Computed values

AgAuSnO2 (space group C2/c) was studied in DFT (r2SCAN), where its electron effective mass equals 0.45 m_0.
red lead (Pb<sub>3</sub>O<sub>4</sub>) ((100) plane strained biaxially by +1%) was studied in DFT (r2SCAN), where its cell volume per atom equals 19 A^3/atom. As measured, unstrained Pb3O4 (P42/mbc) has a volume of 18.20 Å³/atom (293 K, diffraction).
Fe<sub>4</sub>Pt<sub>3</sub>Pd (space group No. 12) was studied in DFT (PBEsol), where its near-Fermi-level density of states (DOS, window half-width ≈ 0.2 eV) equals 0.643 states/eV per atom, its spin polarization ratio near the Fermi energy equals -38.51 % and its maximum spin magnetic moment on a single atom equals 2.925 Bohr magnetons.
Within DFT (PBEsol), KNbO3 (space group Pm-3m) (+1% uniaxial strain along [001]) is found to have a cell volume per atom of 13 A^3/atom. Experimentally, unstrained KNbO3 (P4mm) has a volume of 12.98 Å³/atom (diffraction).
VMnCoPd (space group Pmmm) (on the lattice of VMnCoNi) was studied in DFT (PBEsol) (remark: doubtful), where its nearest-neighbor distance averaged over all atoms equals 2.470 Å and its mean distance between the palladium site and the 12 closest atoms equals 2.484 Å.
Te2SbAsCl2 (space group Cm) was studied in OFR2, where its hole effective mass (harmonic mean over directions) equals 0.697 m_0.
Within WC, TaTi3C2Ge2 (space group Pmm2) (remark: doubtful: the average over energy may be far from the value at the Fermi level itself, and can even change the other way) is found to have a near-Fermi-level density of states (DOS, window half-width ≈ 0.2 eV) of 0.571 states/eV per atom.
Within DFT (r2SCAN), ordered CdBe<sub>2</sub>Se<sub>1.5</sub>Te<sub>1.5</sub> (space group No. 156) is found to have a bulk modulus of 57 GPa.
Within DFT (LDA), LiZnBN<sub>2</sub> (space group No. 119) is found to have a lowest ω<sub>opt</sub>(Γ) (< 0 if imaginary) of 223.2 cm⁻¹.
Pb<sub>5</sub>CdSe<sub>3</sub>Te<sub>3</sub> (space group No. 156) ((11-20) plane strained biaxially by -4.5%) was studied in hybrid DFT (HSE06) (remark: doubtful: two programs disagree under PBEsol), where its strain energy per atom equals 32.56 meV atom⁻¹.
Co<sub>3</sub>Ag<sub>2</sub>Cu<sub>2</sub> (space group No. 107) was studied in EAM (force field), where its lowest ω<sub>opt</sub>(Γ) (< 0 if imaginary) equals 60.85 cm⁻¹.
Within hybrid DFT (HSE06), EuHg (space group No. 221) is found to have a near-Fermi-level density of states (DOS, window half-width ≈ 0.4 eV) of 0.600 states/eV per atom, a spin polarization ratio near the Fermi energy of -0.52 %, a G<sub>H</sub> of 18.12 GPa, a Young's modulus E in the Hill approximation of 45.39 GPa, a maximum spin magnetic moment on a single atom of 7.044 Bohr magnetons and a Poisson's ratio ν<sub>H</sub> in the Hill approximation of 0.252.
Within DFT (r2SCAN), SnGe<sub>4</sub>Si<sub>7</sub> (space group No. 8) (-3% biaxial strain in (010), no Poisson relaxation) is found to have a strain energy per atom of 28.55 meV atom⁻¹ and an average in-plane stress (tensile positive) of -7.319 GPa.
La<sub>2</sub>YScO<sub>6</sub> (space group No. 187) (uniaxial strain ε = -1% along [0001]) was studied in DFT (r2SCAN), where its cell volume per atom equals 20 A^3/atom.
NbCo<sub>3</sub> (space group No. 139) (at p = 6 GPa) was studied in DFT (LDA), where its near-Fermi-level density of states (DOS, window half-width ≈ 0.2 eV) equals 1.189 states/eV per atom, its mean Fermi speed equals 2.298 10⁵ m/s, its spin polarization ratio near the Fermi energy equals -0.50 % and its maximum spin magnetic moment on a single atom equals 0.610 Bohr magnetons.
PdAu2Zn2 (space group R-3m) was studied in PET-OMat-S (machine-learned potential), where its G<sub>H</sub> equals 28.22 GPa, its Young's modulus E in the Hill approximation equals 78.62 GPa, its C11 equals 196.5 GPa, its C12 equals 114.2 GPa, its C13 equals 92.66 GPa and its C33 equals 139.3 GPa.